compound; symmetry; system; functional; remark; result; experiment
ordered Na0.5Li0.5BeP; P-3m1; -; AFQMC; -; cohesive energy 3.421 eV/atom; -
GaBiO4; Cmmm; -; DFT (LDA); without LO-TO splitting; highest zone-center phonon frequency 683 cm⁻¹; -
CdTi2Mo; P4/mmm; -; DFT-PBEsol; -; "density of states within about 0.2 eV of the Fermi level 0.918 states/eV per atom; mean Fermi velocity 3.052 10⁵ m/s; shear modulus (Hill average) 41.31 GPa; Young's modulus (Hill average) 112.1 GPa; elastic constant C11 223.3 GPa; elastic constant C12 110.8 GPa"; -
LiBeAs; P-6m2; -; PET-MAD-S 1.6 (machine-learned potential); -; lowest optical phonon at the zone centre (negative if imaginary) -301.6 cm⁻¹; -
ordered RbSe0.75S0.25; P3m1; -; MS2; -; formation energy -1.0 eV per atom; -
AuGa2AlAs4; I-42m; -; DFT-r2SCAN; -; lowest optical phonon at the zone centre (negative if imaginary) 54.97 cm⁻¹; -
ordered Si0.5Ge0.5; P63mc; +1% biaxial strain in the (10-10) plane; PBE0-1/3; without LO-TO splitting; highest zone-center phonon frequency 427 cm⁻¹; Si0.5Ge0.5 (diamond-type random alloy, Fd-3m): highest zone-centre phonon 490 cm⁻¹ (film, 300 K, Raman scattering)
Mn2CoSn; F-43m; -; WC; doubtful: the run may have ended in a false, metastable or unconverged electronic or spin state; "spin polarisation near the Fermi level -59.05 %; largest spin moment on one atom 3.198 μB"; -
TaPdTe3S; P3m1; -; HSE06+D3(BJ); -; lowest optical phonon at the zone centre (negative if imaginary) 36.19 cm⁻¹; -
C2H3AgClN; P21/m; at 1.5 GPa; GW (G₀W₀@r2SCAN); -; computed band gap 5.4 eV; -
Na2LaScSeS3; Pm; -; r2SCAN50; -; volume 23 Å³ per atom; -
B3PSb2; P3m1; -; PET-OMat-S (machine-learned potential); without LO-TO splitting; highest zone-center phonon frequency 740 cm⁻¹; -
PtPdCo3Ni; R3m; -; DFT-r2SCAN; -; net magnetic moment 1.2 μB per atom; -
BaCa2F6; Immm; -; OFR2; doubtful; hole mass (harmonic mean over directions) 3.345 m_e; -
Cu2PdZn3; P4/mmm; -; DFT-PBEsol; -; lowest optical phonon at the zone centre (negative if imaginary) 102.3 cm⁻¹; -
NaCdIrH6; F-43m; -; revTPSS; -; computed smallest direct gap 3.846 eV; -